Calculated properties

crystal  space group  case  theory  result  lab value
La3Si6N11  P4bm  -  r²SCAN, at 300 K with vibrations  vibrationally corrected r²SCAN volume at room temperature 12.71 Å^3/atom  volume 12.59 Å³/atom (293 K, diffraction)
Bi2OSe2  P4/nmm  temperature: 600, bands: hse06, carriers: electrons, doping: 19  AMSET without the carriers' screening of phonons (r²SCAN's bands fitted to HSE06's, with spin-orbit coupling)  AMSET thermopower at n = 10¹⁹ cm⁻³ and T = 600 K -306 μV/K; n-type PF_max at 600 K calculated with AMSET 19.2 μW/(cm K²); AMSET-calculated best-axis power factor (PF) at 600 K, maximized over electron concentration 28.7 μW/(cm K²); thermoelectric power factor (PF) anisotropy ratio, best/worst axis, with electron doping optimised for the best axis (AMSET, T = 600 K) 289.1; ZT at optimal n-type doping (T = 600 K, assumed κ_L) 0.81  -
Al4As2S3  Cc  -  r²SCAN+rVV10  theoretical density 2.92 g/cm^3; cohesive energy E_c 4.31 eV per atom  -
BaTiHO2  P4/mbm  -  r2SCAN  V/N 13 Å^3/atom  -
Pd6ThO8  Fm-3m  gap: HSE06, wavelength: 248, period: 100, width: 30, height: 150  Meep, on r²SCAN with the gap of HSE06  extinction ratio of the wire-grid polariser at a wavelength of 248 nm 19.7 dB; wire-grid polarizer transmittance at 248 nm 44 %  -
AgAuIn2Te2Se2  C2  -  r²SCAN+rVV10  heat of formation -0.3 eV per atom  -
boron phosphide  P63mc  -  r²SCAN, harmonic  r2SCAN frequency of the lowest optical mode at Γ (negative values denote imaginary frequencies) 175 cm-1; r2SCAN wavenumber of the highest optical mode at Γ excluding the non-analytical term 816 cm-1; min. cell-doubling phonon freq. (r2SCAN, imaginary as negative) 106 cm-1; max. imag. phonon freq. (r2SCAN, listed as negative, 0 if none) 0 cm-1; max. phonon freq. (r2SCAN) 821 cm-1; mean phonon wavenumber at the r²SCAN level 551 cm-1  BP (zinc blende, F-43m): highest zone-centre phonon 794 cm⁻¹ (300 K, Raman scattering)
LiZn2GaO4 (101) surface  I-42m  -  r2SCAN  γ_surf 1.3 J m⁻²  -
changchengite (BiIrS)  -  temperature: 300, mass of: S, mass: 79.0  Boltzmann equation in r²SCAN+rVV10, with S's mass set to 79  share of κ_lat due to interband phonon tunnelling at room temperature (r2SCAN, Boltzmann equation, mass substitution on one element) 1.00 %; four-phonon scattering fraction for heat-carrying modes at room temperature from the Boltzmann transport equation with r2SCAN and an altered atomic mass for one element 3.0 %; mean free path Λ_50 at which the normalized cumulative κ_lat reaches 0.5 (r²SCAN BTE, one element's mass modified, T = 300 K) 112.6 nm; BTE-calculated LTC along the a axis at room temperature using r2SCAN with one element assigned a different mass 11.24 W/(m·K); b-axis lattice thermal conductivity at room temperature (BTE, r2SCAN) with the atomic mass of one element changed 11.24 W/(m·K); κ_ph ∥ c (300 K, phonon BTE, DFT-r2SCAN, modified mass for one element) 11.24 W/(m·K)  -
Cu2HfO3  P63cm  -  r²SCAN+U  calculated E_g 2.2 eV  -
K4Pd  Cmcm  -  r²SCAN+rVV10  V/N 56 Å^3/atom  -
HfZrCu (010) surface  Fmmm  -  r2SCAN  γ_surf 1.9 J m⁻²  -
RbWSbO6  P4122  -  HSE06  calculated E_g (direct) 4.13 eV  -
RbNa2CoV2O8  P-3m1  -  r²SCAN+rVV10  heat of formation -2.3 eV per atom  -
chalcopyrite magnesium silicon phosphide  I-42d  carriers: holes, per-atom: 0.1  PBEsol  T_c at a hole doping level of 0.1 per atom 5.3 K; superconducting transition temperature from anisotropic theory with 0.1 holes per atom 6.1 K; λ at 0.1 holes/atom 0.69; logarithmic average phonon frequency ω_log at 0.1 holes per atom 15.7 meV  -
Rb2KBi3O9  P4/mmm  -  r2SCAN  B_0 106 GPa  -